Simulation summary

revPBE+D3 run on GaIn2PAs2 (space group I-4m2), (100) facet, 8.4 Å film finished: valence band maximum below the vacuum level = 4.89 eV
DFT (PBEsol) run on ramsdellite manganese(IV) oxide (space group Pnma), (001) facet, 9.3 Å film (remark: not the ground state) finished: valence band maximum below the vacuum level = 6.43 eV
DFT (PBE) run on LiScS2 (space group R-3m), (11-20) facet, 7.4 Å film finished: valence band maximum below the vacuum level = 5.50 eV
DFT (PBEsol) run on ordered K0.5Na0.5F (space group R-3m), (11-20) facet, 5.2 Å film finished: valence band maximum below the vacuum level = 5.68 eV
hybrid DFT (HSE06) run on ZnCd2Hg3S3Te3 (space group Cm), (010) facet, 6.5 Å film finished: valence band maximum below the vacuum level = 5.87 eV
DFT (r2SCAN) run on α-quartz silicon dioxide, (0001) facet, 9.1 Å film finished: valence band maximum below the vacuum level = 8.70 eV [experiment: SiO2 (amorphous): ionisation energy = 9.4 eV]
DFT-LDA run on Bi6Te6SeS2, sheet finished: valence band maximum below the vacuum level = 5.69 eV
DFT (r2SCAN) run on ScIn2N3 (space group Cmc21), (100) facet, 16.0 Å film finished: valence band maximum below the vacuum level = 5.59 eV
DFT-LDA run on GeSiN2O (space group P21), (100) surface, 19.2 Å film finished: valence band maximum below the vacuum level = 7.09 eV
SCAN run on ordered In0.6Al0.4P0.8Sb0.2 (space group Cm), (010) facet, 8.2 Å film finished: valence band maximum below the vacuum level = 5.49 eV
HSE06@PBE run on W2SSe3 (space group P2/m), sheet, 1 layer (remark: doubtful) finished: valence band maximum below the vacuum level = 5.22 eV
DFT (PBE) run on chalcopyrite CuInS2 (space group I-42d), (110) surface, 7.9 Å film finished: valence band maximum below the vacuum level = 5.10 eV [experiment: CuInS2 (I-42d): ionisation energy = 5.05 eV]
r²SCAN+rVV10 run on BN (boron nitride) (space group P-6m2), atomically thin sheet, 1 layer finished: valence band maximum below the vacuum level = 6.04 eV
PBE+D3(BJ) run on berndtite (tin(IV) sulfide) (space group P-3m1), atomically thin sheet, 1 layer finished: valence band maximum below the vacuum level = 6.76 eV [experiment: SnS2 (P-3m1): ionisation energy = 6.44 eV (single crystal, 300 K, slight surface contamination, possible band bending, XPS)]
HSE06@PBE run on Ge4SSeTe2 (space group Pm), sheet, 1 layer finished: valence band maximum below the vacuum level = 4.34 eV
DFT-LDA run on Ga2PAs (space group P3m1), (11-20) surface, 3.9 Å film finished: valence band maximum below the vacuum level = 5.74 eV
DFT (PBE) run on beta-LiAsSe2, (010) facet, 5.4 Å film finished: valence band maximum below the vacuum level = 5.21 eV
DFT (r2SCAN) run on Mg2ZnO3 (space group P-3m1), (11-20) facet, 7.5 Å film finished: valence band maximum below the vacuum level = 4.79 eV
DFT (r2SCAN) run on ordered In0.8Ga0.2P (space group Imm2), (100) facet, 4.1 Å film finished: valence band maximum below the vacuum level = 5.63 eV
DFT (PBE) run on SnGeNBr, sheet finished: valence band maximum below the vacuum level = 5.31 eV
PW91 run on anatase-type zirconium oxide, (001) facet, 10.8 Å film finished: valence band maximum below the vacuum level = 6.00 eV
PBEsol+D3(BJ) run on CdSe (space group P63/mmc), (11-20) surface, 10.2 Å film finished: valence band maximum below the vacuum level = 5.63 eV [experiment: CdSe (P63mc): ionisation energy = 6.65 eV]
DFT (PBE) run on Ga2AlP3 (space group Imm2), (010) facet, 11.7 Å film finished: valence band maximum below the vacuum level = 5.51 eV
DFT (PBEsol) run on GaSb (gallium(III) antimonide), (110) facet, 10.8 Å film finished: valence band maximum below the vacuum level = 4.50 eV [experiment: ionisation energy = 4.91 eV ((110) face)]
PW91 run on Li2HfN2 (space group P-3m1), (10-11) facet, 5.0 Å film finished: valence band maximum below the vacuum level = 2.54 eV
DFT-LDA run on AgP2BiSe6, atomically thin sheet (remark: doubtful) finished: valence band maximum below the vacuum level = 5.96 eV
DFT (PBEsol) run on InGa2As2Bi (space group P3m1), (11-20) surface, 8.6 Å film finished: valence band maximum below the vacuum level = 4.44 eV
rev-vdW-DF2 run on GeSb2SeTe3 (space group R3m), sheet, 1 layer (remark: doubtful) finished: valence band maximum below the vacuum level = 5.96 eV
optB86b-vdW run on BaZn2P2 (space group I4/mmm), (100) facet, 7.9 Å film finished: valence band maximum below the vacuum level = 3.96 eV [experiment: BaZn2P2 (I4/mmm): ionisation energy = 4.9 eV (powder, photoelectron yield spectroscopy)]
hybrid DFT (HSE06) run on SnPtS4 (space group C2/m), atomically thin sheet, 3 layers finished: valence band maximum below the vacuum level = 6.63 eV
DFT (PBEsol) run on Ga2PSb (space group P3m1), (11-20) surface, 6.1 Å film finished: valence band maximum below the vacuum level = 5.03 eV
PW91 run on ordered PbS0.8Se0.2 (space group C2/m), (100) facet, 6.2 Å film finished: valence band maximum below the vacuum level = 4.71 eV